Within r2SCAN, NiAl2 (space group P-3m1) (+1% biaxial strain in the (0001) plane) (remark: without LO-TO splitting) is found to have a highest phonon wavenumber at q = 0 (without LO–TO splitting) of 367 cm⁻¹.
Within rev-vdW-DF2, boron thiophosphate (space group I222, No. 23) (+3.6% biaxial strain in the (001) plane) (remark: without LO-TO splitting) is found to have a highest phonon wavenumber at q = 0 (without LO–TO splitting) of 683 cm⁻¹.
In the lab, unstrained ZnGeN2 (Pna21) shows a highest zone-centre phonon of 785.9 cm⁻¹ (single crystal, polarized micro-Raman). zinc germanium nitride (space group P3m1, No. 156) (+1.6% uniaxial strain along [11-20]) was studied in PBE (remark: without LO-TO splitting), where its highest phonon wavenumber at q = 0 (without LO–TO splitting) equals 738 cm⁻¹.
LiCu3O2 (space group R-3m, No. 166) was studied in PBEsol (remark: without LO-TO splitting), where its highest phonon wavenumber at q = 0 (without LO–TO splitting) equals 747 cm⁻¹.
Ba2AgInO4 (space group P4/mmm) was studied in PBE (remark: without LO-TO splitting), where its highest phonon wavenumber at q = 0 (without LO–TO splitting) equals 628 cm⁻¹.
MoSTe (space group R3m, No. 160) was studied in r2SCAN+rVV10 (remark: without LO-TO splitting), where its highest phonon wavenumber at q = 0 (without LO–TO splitting) equals 415 cm⁻¹.
In2AuSb3 (space group Imm2, No. 44) was studied in PET-OMat-S (machine-learned potential) (remark: without LO-TO splitting), where its highest phonon wavenumber at q = 0 (without LO–TO splitting) equals 152 cm⁻¹.
In the lab, unstrained PbSe (Fm-3m) shows a zone-centre TO phonon of 44 cm⁻¹ (300 K). Within r2SCAN, rock-salt PbSe (space group Fm-3m) (+0.8% biaxial strain in the (001) plane) (remark: without LO-TO splitting) is found to have a highest phonon wavenumber at q = 0 (without LO–TO splitting) of 33 cm⁻¹.
Within PBE, Mg2ZnS3 (space group P3m1, No. 156) (remark: without LO-TO splitting) is found to have a highest phonon wavenumber at q = 0 (without LO–TO splitting) of 376 cm⁻¹.
In the lab, BaSe (Fm-3m) at ambient pressure shows a highest zone-centre phonon of 100 cm⁻¹ (infrared reflection TO mode). Within r2SCAN, rocksalt barium selenide (at 1.5 GPa) (remark: without LO-TO splitting) is found to have a highest phonon wavenumber at q = 0 (without LO–TO splitting) of 116 cm⁻¹.
Experiment gives unstrained GaAs (F-43m) a highest zone-centre phonon of 267.5 cm⁻¹ (zone-centre TO phonon). Within MACE-MPA-0 (machine-learned potential), rock-salt GaAs (space group Fm-3m) (on the lattice of AlAs) (remark: without LO-TO splitting) is found to have a highest phonon wavenumber at q = 0 (without LO–TO splitting) of 124 cm⁻¹.
Within r2SCAN, InGaTe2 (space group I4/mcm, No. 140) (remark: without LO-TO splitting) is found to have a highest phonon wavenumber at q = 0 (without LO–TO splitting) of 226 cm⁻¹.